Simulation summary

HSE06 gives a phosphorus substitutional on sulfur (next to 2 Hg and 4 Mg) in ordered Mg0.75Hg0.25S in Cmmm (1 in 16) (remark: doubtful) a calculated largest energy gap near the Fermi level of 0.674 eV, a net spin magnetization integrated over the cell of 0.500 μB and a largest single-site spin moment (m_max) of 0.150 μB.

Experiment gives undoped SrSnO3 (orthorhombic perovskite, Pnma) a band gap of 4.27 eV (indirect). HSE06 predicts that a barium substitutional on strontium in SrSnO3 in Imma (25% Ba) has a calculated largest energy gap near the Fermi level of 3.185 eV and a calculated occupied-unoccupied gap of 3.185 eV.

HISS gives a neutral selenium vacancy defect (site 3 of 3) in a sheet of ordered HfPtS1.5Se2.5 (36-atom cell) a calculated largest energy gap near the Fermi level of 1.049 eV.

SG4 gives a neutral O vacancy (site 1 of 6) in MgZnSn3O8 in Cm (26-atom cell) a calculated largest energy gap near the Fermi level of 1.516 eV and a calculated occupied-unoccupied gap of 1.516 eV.

r2SCAN gives cubic perovskite SrSiO3 a calculated largest energy gap near the Fermi level of 3.676 eV and a calculated occupied-unoccupied gap of 3.676 eV.

optB86b-vdW gives GaAl3Sb4 in Cc a calculated largest energy gap near the Fermi level of 0.974 eV and a calculated occupied-unoccupied gap of 0.974 eV.

DD-PBE0 gives a neutral cadmium-on-zinc antisite defect (next to 1 S and 3 Se) in Cd2ZnSSe2 in P3m1 (36-atom cell) a calculated largest energy gap near the Fermi level of 1.721 eV and a calculated occupied-unoccupied gap of 1.721 eV.

HISS predicts that a neutral gallium vacancy defect (site 3 of 3) in Ga3BN3P in P3m1 (32-atom cell) (remark: doubtful: the moment doesn't fit the electron count, so bands are partly filled on this k-mesh) has a calculated largest energy gap near the Fermi level of 0.663 eV, a calculated occupied-unoccupied gap of 0.000 eV, a net spin magnetization integrated over the cell of 2 μB and a largest single-site spin moment (m_max) of 0.568 μB.

r2SCAN+D4 predicts that cubic NaO3Cl has a calculated largest energy gap near the Fermi level of 6.225 eV and a calculated occupied-unoccupied gap of 6.225 eV.

HSE06 predicts that H2MnAsO5 in C2/c (remark: not the ground state) has a calculated largest energy gap near the Fermi level of 3.223 eV, a calculated occupied-unoccupied gap of 3.223 eV and a largest single-site spin moment (m_max) of 3.476 μB.

When undoped Cd2ZnSe3 (alloy, P63mc) is measured, the band gap is 1.99 eV (295 K, photoluminescence). TASK predicts that a tellurium substitutional on selenium (next to 3 Cd and 1 Zn) in Cd2ZnSe3 in P31m (1 in 18) has a calculated largest energy gap near the Fermi level of 2.037 eV and a calculated occupied-unoccupied gap of 2.037 eV.

HSE06 gives SnGeBi2Te5 in R3m a calculated largest energy gap near the Fermi level of 0.423 eV and a calculated occupied-unoccupied gap of 0.423 eV.

In the lab, Mg0.2Zn0.8O (wurtzite, P63mc) shows a band gap of 3.58 eV (film, 300 K, UV-Vis transmittance and reflectance). evGW0@r2SCAN predicts that Cd substituting for Zn (site 1 of 2) in MgZn4O5 in Immm (1 in 20) has a calculated largest energy gap near the Fermi level of 3.326 eV and a calculated occupied-unoccupied gap of 3.326 eV.

HSE06 gives a germanium substitutional on tantalum in 6H-Ba4Ta2O9 in P63/m (1 in 4) a calculated largest energy gap near the Fermi level of 4.257 eV, a calculated occupied-unoccupied gap of 0.530 eV, a net spin magnetization integrated over the cell of 1 μB and a largest single-site spin moment (m_max) of 0.242 μB.

HSEsol gives a neutral S vacancy (next to 1 Mg and 3 Y) in Mg2Y3CrS8 in R-3m (28-atom cell) a calculated largest energy gap near the Fermi level of 1.131 eV, a net spin magnetization integrated over the cell of 6 μB and a largest single-site spin moment (m_max) of 3.075 μB.

In the lab, undoped Hg2TeBr3 (P21/c) shows a band gap of 2.03 eV (optical absorption edge). r2SCAN predicts that a neutral Hg vacancy (4-fold site) in Hg2TeBr3 in P21/c (24-atom cell) has a calculated largest energy gap near the Fermi level of 1.452 eV and a calculated occupied-unoccupied gap of 1.452 eV.

r2SCAN gives BaW2O6 in C2/m a calculated largest energy gap near the Fermi level of 1.583 eV and a calculated occupied-unoccupied gap of 1.583 eV.

PBEsol predicts that neutral interstitial tin in ScCuSnS3 in P21/m (36-atom cell) (remark: doubtful: the cell, or its vacuum, may be too small for this result) has a calculated largest energy gap near the Fermi level of 0.321 eV and a calculated occupied-unoccupied gap of 0.321 eV.

revPBE0 predicts that In5Al2N2P5 in Imm2 has a calculated largest energy gap near the Fermi level of 1.230 eV and a calculated occupied-unoccupied gap of 1.230 eV.

DD-r2SCANH predicts that La2FeAlO6 in R-3 (remark: not the ground state) has a calculated largest energy gap near the Fermi level of 4.044 eV, a calculated occupied-unoccupied gap of 4.044 eV and a largest single-site spin moment (m_max) of 4.175 μB.

LAK predicts that CsRb2MgBr5 in Immm has a calculated largest energy gap near the Fermi level of 4.313 eV and a calculated occupied-unoccupied gap of 4.313 eV.

r2SCANh predicts that an iron substitutional on platinum in K3PtH5 in P4/mbm (1 in 4) has a calculated largest energy gap near the Fermi level of 2.702 eV, a calculated occupied-unoccupied gap of 2.702 eV, a net spin magnetization integrated over the cell of 2 μB and a largest single-site spin moment (m_max) of 2.040 μB.

PBEsol predicts that neutral interstitial aluminum in In3Al4N7 in Imm2 (28-atom cell) has a calculated largest energy gap near the Fermi level of 0.574 eV and a calculated occupied-unoccupied gap of 0.000 eV.

r2SCAN gives a hafnium substitutional on scandium in LaScB2O6 in R-3 (1 in 4) a calculated largest energy gap near the Fermi level of 5.175 eV and a calculated occupied-unoccupied gap of 0.000 eV.

RS-DDH gives Rb substituting for Cs in Cs2PdHgCl6 in I4/mmm (1 in 6) a calculated largest energy gap near the Fermi level of 3.010 eV and a calculated occupied-unoccupied gap of 3.010 eV.

HSE06 gives a tin substitutional on indium (next to 1 In and 3 S) in ordered In0.75Ga0.25Te0.25S0.75 in Pm (16.7% Sn) a calculated largest energy gap near the Fermi level of 0.578 eV and a calculated occupied-unoccupied gap of 0.000 eV.

Measurements on undoped ZrO2 (P21/c) find a band gap of 5.5 eV. HSE06 gives Na substituting for Zr in monoclinic ZrO2 in P21/c (1 in 8) a calculated largest energy gap near the Fermi level of 2.934 eV, a calculated occupied-unoccupied gap of 2.099 eV, a net spin magnetization integrated over the cell of 3 μB and a largest single-site spin moment (m_max) of 0.846 μB.

HSE06 gives As substituting for S (next to 3 Cd and 1 Zn) in Cd7ZnS2Se6 in Pm (1 in 4) (remark: doubtful) a calculated largest energy gap near the Fermi level of 0.635 eV.

HSE06 predicts that a silicon substitutional on arsenic (site 3 of 4) in ordered In0.875Al0.125P0.5As0.5 in Pm (12.5% Si) has a calculated largest energy gap near the Fermi level of 0.744 eV and a calculated occupied-unoccupied gap of 0.000 eV.

HSE06 predicts that Cu substituting for Zn (site 3 of 6) in Mg2Zn6S5Se3 in P3m1 (1 in 18) has a calculated largest energy gap near the Fermi level of 2.425 eV and a calculated occupied-unoccupied gap of 0.000 eV.

HSE06 gives an indium substitutional on boron in Ag2AlBS4 in I-4 (1 in 5) a calculated largest energy gap near the Fermi level of 2.984 eV and a calculated occupied-unoccupied gap of 2.984 eV.

When undoped BaZr0.5Sn0.5O3 (alloy, Pm-3m) is measured, the band gap is 4.2 eV (UV-vis diffuse reflectance at room temperature). BLYP predicts that a sulfur substitutional on oxygen in Ba2ZrSnO6 in I4/mmm (1 in 18) has a calculated largest energy gap near the Fermi level of 3.253 eV and a calculated occupied-unoccupied gap of 3.253 eV.